DFT results

CsLaFeO$_3$ in P6$_3$/mmc, #194 by r²SCAN+U => largest local moment 3.24 μB, saturation magnetic polarisation J$_s$ 0.00 T, energy advantage of parallel spin alignment over the best alternative arrangement -5 meV per magnetic atom
WMn$_2$B$_2$ in Amm2, #38 by r2SCAN => enthalpy of formation -0.33 eV per atom
Li$_2$MnGeO$_4$ in Pc, #7 by r2SCAN => theoretical density 3.81 g/cm³, energy of cohesion 4.79 eV per atom
PbMnCl$_6$ in R-3m, #166 by r²SCAN+rVV10 => volume 25.3 Å3/atom
Gd$_2$ScH$_3$S$_3$ in P-6m2, #187 by r2SCAN => total magnetic moment per atom 0.00 μB/atom
AsS3 in C2 by r²SCAN+D4 => total magnetic moment per atom 0.00 μB/atom
GeO2 in Imma by HSE06 => volume 14.8 Å3/atom; vs lab value: GeO2 (P42/mnm): volume = 9.26 Å³/atom (diffraction)
LiOH·2H$_2$O in Pm, #6 by PBE => enthalpy of formation -1.17 eV per atom